Computed values

crystal; symmetry; case; method; remark; result; experiment
In4B2N4AsP; Cm; on the lattice of Ga4B2N4AsP; HSEsol; -; calculated Eg (direct) 1.011 eV; -
Sb4S3SeTe2; #160; +5.4% shear strain between [11-20] and [1-100]; N12-SX; -; calculated Eg (direct) 0.412 eV; -
Al3B2P3As2; #160; -1.5% biaxial strain in the (0001) plane; hybrid DFT (HSE06); -; "calculated Eg (direct) 1.411 eV; strain energy 5.385 meV atom⁻¹; average in-plane stress (tensile positive) -3.325 GPa"; -
Ca2SnSe3; #164; -; hybrid DFT (HSE06); -; calculated Eg (direct) 1.883 eV; -
Sr2TiZrO6; #12; -; DFT (PBEsol); -; calculated Eg (direct) 2.719 eV; -
ordered Mg0.25Zn0.75S; #115; on the lattice of CdZn3S4; N12-SX; -; calculated Eg (direct) 3.634 eV; Mg0.25Zn0.75S (alloy, P63mc): band gap 3.95 eV (film, 300 K, optical transmission)
KNa2CdH5; #71; on the lattice of KNa2MgH5; TASK; -; calculated Eg (direct) 3.578 eV; -
NaCaAlH6; F-43m; -; hybrid DFT (HSE06); -; "calculated Eg (direct) 3.208 eV; reciprocal of the direction-averaged inverse hole effective mass 0.542 m0"; -
K2CdBr2Cl2; C2/m; -1.5% biaxial strain in the (001) plane; DD-r2SCANH; -; calculated Eg (direct) 6.604 eV; -
BaTiV2O8; #164; -; DD-r2SCANH; -; calculated Eg (direct) 4.757 eV; -
K2RbYI6; #146; -; GW (G0W0 from r2SCAN); -; calculated Eg (direct) 6.232 eV; -
MgSe2; #166; +3.6% biaxial strain in the (0001) plane; hybrid DFT (HSE06); -; "calculated Eg (direct) 1.249 eV; strain energy 17.52 meV atom⁻¹; average in-plane stress (tensile positive) 2.964 GPa"; -
ordered In0.25Ga0.75P; #6; -; hybrid DFT (HSE06); -; calculated Eg (direct) 1.814 eV; -
BeCd3S4; I-42m; -; GW (G0W0 from r2SCAN); -; calculated Eg (direct) 2.956 eV; -
Sr2CAs2BrI; #8; -; GW (G0W0 from r2SCAN); -; calculated Eg (direct) 2.612 eV; -
KNa2BiBr6; R3; -; DD-PBE0; -; calculated Eg (direct) 5.672 eV; -
cubic pyrochlore calcium pyrotantalate; -; -; HISS+SOC; -; calculated Eg (direct) 4.490 eV; -
gallium monoarsenide; -; +0.75% shear strain between [110] and [001]; r2SCANh; -; "calculated Eg (direct) 1.525 eV; strain energy 0.246 meV atom⁻¹; shear stress 0.462 GPa"; unstrained GaAs (F-43m): band gap 1.42 eV (298 K, direct)
Zn2PbO4; #65; on the lattice of Zn2SnO4; DFT (PBEsol); doubtful: the gap is so narrow that the bands may be crossed or inverted; calculated Eg (direct) 0.266 eV; -
antimony sesquioxide; #159; -; hybrid DFT (HSE06); -; calculated Eg (direct) 3.104 eV; Sb2O3 (orthorhombic, Pccn): optical gap 3.3 eV
NaLiAl2Se4; I-4; -; DFT (r2SCAN); -; calculated Eg (direct) 3.567 eV; -
BaCdOPo; #186; +2.25% biaxial strain in the (10-10) plane, other dimensions held; DFT (PBEsol); -; calculated Eg (direct) 0.581 eV; -
SrAl2Te4; #125; -; hybrid DFT (HSE06); -; calculated Eg (direct) 2.203 eV; -
gallium mononitride; -; -; B3LYP; -; calculated Eg (direct) 3.564 eV; band gap 3.4 eV (bulk)
Sr2OS; #166; -; HSEsol; -; calculated Eg (direct) 3.781 eV; -
BeCdGe2As4; I-4; -; r2SCAN+SOC; -; calculated Eg (direct) 0.619 eV; -
Sr3S2Se; #164; on the lattice of Ba3S2Se; B3LYP; -; calculated Eg (direct) 3.821 eV; -
BaP3; #12; +2% biaxial strain in the (100) plane; DFT (PBEsol); -; calculated Eg (direct) 0.574 eV; -
In3Al2As5; Imm2; on the lattice of In3Al2P5; sX-LDA; -; calculated Eg (direct) 1.569 eV; -
titanium(IV) oxide(B); #12; +2.25% shear strain between [001] and [010]; DFT (PBEsol); -; calculated Eg (direct) 2.996 eV; unstrained TiO2 (anatase, I41/amd): smallest direct gap 3.5 eV
Ga2Se2S; #8; -4.5% biaxial strain in the (100) plane, other dimensions held; HSE06+D3(BJ); -; "calculated Eg (direct) 2.072 eV; strain energy 50.57 meV atom⁻¹; average in-plane stress (tensile positive) -9.316 GPa"; -
gallium(III) antimonide; -; +1.2% shear strain between [001] and [110]; hybrid DFT (HSE06); -; calculated Eg (direct) 0.771 eV; unstrained GaSb (zinc blende, F-43m): band gap 0.81 eV (0 K, temperature-dependent photoluminescence)